First-principles data

delafossite AuAlO<sub>2</sub> (No. 166), pressure: 3 GPa by SevenNet-l3i5 (machine-learned potential) => volume 11 Å³/atom
Hf<sub>3</sub>NbC<sub>4</sub> (No. 221), pressure: 16 GPa by DFT (LDA) => volume 11 Å³/atom
TiSiO4 (R3m) by rigid-ion Morse (force field) => volume 20 Å³/atom
YSc2AlN4 (Cm), +2% biaxial strain in the (001) plane by SevenNet-l3i5 (machine-learned potential) => volume 12 Å³/atom
W<sub>2</sub>SSe<sub>3</sub> (No. 11) by GFN1-xTB (tight binding) => volume 18 Å³/atom
tetragonal perovskite strontium zirconium trioxide by rigid-ion Morse (force field) => volume 14 Å³/atom; vs experiment: SrZrO3 (Pnma): volume 13.79 Å³/atom (diffraction)
potassium trifluoromagnesate fluoroperovskite by DFT-PBEsol => volume 13 Å³/atom; vs experiment: volume 12.70 Å³/atom (diffraction)
LiBiPb<sub>2</sub>O<sub>6</sub> (No. 146), biaxial ε<sub>∥</sub> = -0.5%, (0001) plane by vdW-DF-C09 => volume 14 Å³/atom